Al3O14Ta2Y3 (C2)
functional: MACE-MPA-0 (machine-learned potential)
B0: 109 GPa

γ′-trinickel aluminide, +1.6% uniaxial strain along [111]
functional: LDA
near-Fermi-level density of states (DOS, window half-width ≈ 0.2 eV): 1.058 states/eV per atom
Fermi-surface average of vF: 2.200 10⁵ m/s
spin polarization ratio near the Fermi energy: -19.45 %
largest local spin magnetic moment μ_spin: 0.165 μB
E(ε) − E(0): 2.913 meV atom⁻¹
uniaxial stress σ (positive in tension): 5.619 GPa
experimental value: unstrained Ni3Al (cubic Cu3Au type (L1_2), Pm-3m): ordered moment 0.075 μB (for Ni, magnetisation)

SrPdBi2O6 (R3)
functional: PBEsol
electron effective mass: 1.16 m₀

Se8VW3 (P-6m2)
functional: rev-vdW-DF2
formation energy per atom: -0.6 eV atom⁻¹

C4H12Br6O4Ta2 (P-1), at 0.5 GPa
functional: HSE06+D3(BJ)
atomic volume: 14 Å³ per atom
experimental value: C4H12Br6O4Ta2 (P-1) at ambient pressure: volume 14.38 Å³/atom (100 K, diffraction)

SiCl3 (R-3), at 0.5 GPa
functional: HSE06+D3
atomic volume: 29 Å³ per atom

Ba2FeO6Ru (P4/mmm), P4/mmm order with 67% unlike pairs
functional: SOGGA
remark: doubtful: the result may owe much to the strain of another method's geometry
magnetic moment per atom: 0.5 μB per atom

Mg4La4BiSb3O2 (Amm2)
functional: HSE06
atomic volume: 23 Å³ per atom

CoFeTaTi (F-43m)
functional: HSE06
remark: doubtful
magnetic moment per atom: 0.5 μB per atom

CH7N7O4 (Pc), +3.6% biaxial strain in the (001) plane, other dimensions held
functional: rVV10
calculated lowest direct bandgap: 2.458 eV

magnesium telluride (MgTe) (F-43m), -3% uniaxial strain along [111]
functional: revPBE0
calculated lowest direct bandgap: 3.916 eV
median optical transition energy: 6.545 eV
experimental value: unstrained MgTe (F-43m): band gap 3.5 eV (quoted in the Experimental column of Table 1)

Co2Hf2Zn (Immm)
functional: vdW-DF-C09
near-Fermi-level density of states (DOS, window half-width ≈ 0.2 eV): 0.843 states/eV per atom

AsCs3CuRb2Sb (R3m)
functional: revTPSS
electron effective mass: 0.21 m₀

Pt2S6SeSn2Te (P1)
functional: HSE06+D3(BJ)
remark: doubtful: it includes the strain energy of another functional's geometry
formation energy per atom: -0.5 eV atom⁻¹

La3CuHfS7 (P63)
functional: r2SCAN
remark: doubtful: it relaxed to a cell whose proportions differ from the given one's by over 8%
elastic tensor component C13: 50.40 GPa
elastic tensor component C33: 58.13 GPa
elastic tensor component C44: 21.26 GPa
Voigt-Reuss-Hill Poisson ratio ν_VRH: 0.352
aggregate compressional wave velocity VP: 3.984 km/s
polycrystalline shear wave velocity: 1.905 km/s

MoCr2C (Cmcm), -1.5% uniaxial strain along [100]
functional: r2SCAN
d_max from Mo to its first coordination shell: 2.886 Å
mean ε_trans: 0.531 %

CCl6Ga4O (R3m)
functional: LDA
atomic volume: 23 Å³ per atom

cubic PZO (Pm-3m)
functional: PBEsol
calculated lowest direct bandgap: 2.355 eV

AgCu4Pt2Ru (R-3m)
functional: r2SCAN
calculated band gap Eg: 0.0 eV

GeP8Si5 (Cc)
functional: LDA
electron effective mass: 0.39 m₀

Al3Cu2Ni2 (I4mm), +2.4% biaxial strain in the (001) plane
functional: PBEsol
atomic volume: 12 Å³ per atom

lithium hexafluorostannate (Li2SnF6) (P321), +1% biaxial strain in the (10-10) plane
functional: r2SCAN
atomic volume: 11 Å³ per atom

InV3 (P4/mmm)
functional: rev-vdW-DF2
lowest zone-center optical phonon frequency (negative if imaginary): 145.6 cm⁻¹

Cd5MgTe6 (C222)
functional: HSE06
calculated band gap Eg: 1.8 eV